First-principles data

With PBE0, we obtain for fluorite-type CrO2 [Fm-3m] a net magnetic moment μ of 0.67 Bohr magnetons per atom. Measurements on CrO2 (P42/mnm) find a saturation moment per atom of 0.69 μB (low-temperature saturation value).

Calculations on InTaO4 [I41md] with DFT-HSE06 yield a computed minimum vertical band gap of 4.363 eV.

Calculations on ordered Hg0.5Cd0.5Se0.25Te0.75 [Fmm2] with PET-OMAD-S (machine-learned potential) (remark: without LO-TO splitting) yield a highest-frequency Γ mode without LO–TO splitting of 173 cm^-1.

With HSE06+D3(BJ), we obtain for 1T-PtS2 [P-3m1] (at 4.5 GPa) a mean atomic volume of 15.7 Å^3/atom. When PtS2 (P-3m1) at ambient pressure is measured, the volume is 18.26 Å³/atom (diffraction).